Computed values

LDA run on fcc cobalt finished: volume = 10.1 Å³ per atom; vs lab value: volume 11.13 Å³/atom (291 K, diffraction)
RPBE run on TaSi2 (tantalum disilicide) [I4/mmm, #139] finished: volume = 14.9 Å³ per atom; vs lab value: TaSi2 (P6422): volume 14.47 Å³/atom (diffraction)
PBE run on Ba2PtAuAs2 (barium platinum gold arsenide) [P-6m2, #187] finished: volume = 27.3 Å³ per atom
PBE run on fcc iridium finished: volume = 14.5 Å³ per atom; vs lab value: volume 14.15 Å³/atom (diffraction)